First-principles data

1. lead titanium oxide (#11), -1.5% biaxial strain in the (100) plane: r2SCAN meta-GGA lattice constant a 6.233 Å, lattice constant b 3.782 Å, lattice constant c 6.578 Å, density 6.705 g/cm³, mean distance to the nearest neighbour 1.911 Å, shortest distance from O to its first shell of neighbours 1.748 Å [expt.: unstrained PbTiO3 (P4mm): density 7.9 g/cm³ (single crystal)]
2. Al₄NSb₃ (#121): DFT-LDA density of states within about 0.2 eV of the Fermi level 0.086 states/eV per atom
3. magnesium metasilicate (#12): r2SCAN meta-GGA formation energy -3.07 eV/atom [expt.: MgSiO3 (enstatite (orthorhombic), Pbca): formation enthalpy -1545.6 kJ/mol (298.15 K)]
4. ordered NaSe₀.₇₅S₀.₂₅ (#156): PBE0 (remark: without LO-TO splitting) highest zone-center phonon 370 cm-1
5. La₂CuSi (lanthanum copper silicide) (#225): BLYP theoretical band gap 0.00 eV
6. Cr₃Ge (chromium germanide) (#223), -3% biaxial strain in the (001) plane: DFT (PBEsol) volume 11.1 Å³/atom
7. ordered Sc₀.₄In₀.₄Al₀.₂N (#12): DFT (PBEsol) electron effective mass 0.51 m_e
8. Zn2TeSe (Cm), +0.8% biaxial strain in the (001) plane: r2SCAN meta-GGA lowest optical phonon at the zone centre (negative if imaginary) 39.45 cm⁻¹
9. MgCdZn2Se4 (I-42m): CAM-B3LYP bulk modulus 58 GPa
10. Sr₂SH₂ (#139): DFT (PBEsol) lowest optical phonon at the zone centre (negative if imaginary) 95.59 cm⁻¹, mean electronic relative permittivity 4.859, long-wavelength refractive index (mean over directions) 2.204, birefringence (extraordinary less ordinary index) 0.033
11. YPd₃P (yttrium palladium phosphide) (#107): HSE06 hybrid DFT lowest optical phonon at the zone centre (negative if imaginary) 104.5 cm⁻¹
12. MgZn4Se2Te3 (I-4m2), +2.4% uniaxial strain along [001], other dimensions held: HSE06 hybrid DFT theoretical smallest direct gap 1.958 eV, energy relative to the unstrained cell 3.289 meV/atom, uniaxial stress, positive in tension 1.595 GPa
13. NiRhF₆ (nickel rhodium fluoride) (#148), -2.4% biaxial strain in the (0001) plane: sX-LDA largest spin moment on one atom 1.845 μB
14. BaTiAs2O8 (C2/m): r2SCAN+D3(BJ)-ATM volume 14.6 Å³/atom
15. CaZn2SSe2 (I-4m2): DFT (PBEsol) lowest optical phonon at the zone centre (negative if imaginary) 35.62 cm⁻¹, mean electronic relative permittivity 5.902, long-wavelength refractive index (mean over directions) 2.429
16. ordered Mg₀.₅Zn₀.₅Lu (#123), on the lattice of MgLa2Zn: PBEsol+SOC density of states within about 0.2 eV of the Fermi level 0.922 states/eV per atom, mean Fermi velocity 2.995 10⁵ m/s
17. Y₄Te₃SeF₄ (#8): DFT (PBEsol) formation energy -2.62 eV/atom
18. stannous oxide (#31), +2% biaxial strain in the (001) plane: DD-r2SCANH theoretical band gap 2.66 eV [expt.: unstrained SnO (P4/nmm): band gap 0.7 eV]
19. SnPb₃Ge₄Si₄ (#1): MACE-MPA-0 (machine-learned potential) formation energy 0.20 eV/atom
20. HfNb₄Mo intermetallic (#38): r2SCAN meta-GGA mean distance from Nb to its 12 nearest neighbours 3.001 Å
21. NbCo2 (Immm): RPA@PBEsol (remark: doubtful: it includes the strain energy of another functional's geometry) formation energy 0.05 eV/atom [expt.: NbCo2 (Fd-3m): formation enthalpy -13.7 kcal/mol (298 K)]
22. CuCdHgAs2O8 (P1): r2SCAN+D3(BJ) largest spin moment on one atom 0.691 μB
23. Be3HgZn2Te6 (P3m1): AK13 (remark: doubtful) electron effective mass 0.63 m_e
24. Al₃PSb₂ (#156): DFT (PBEsol) volume 26.2 Å³/atom